Simulation summary

| compound | space group | case | measured | method | volume [Å³/atom] |
|---|---|---|---|---|---|
| CuCr2O4 | Fd-3m | +1.5% biaxial strain in the (111) plane | unstrained CuCr2O4 (I41/amd): volume 10.10 Å³/atom (293 K, diffraction) | PET-OMat-S (machine-learned potential) | 11.0 |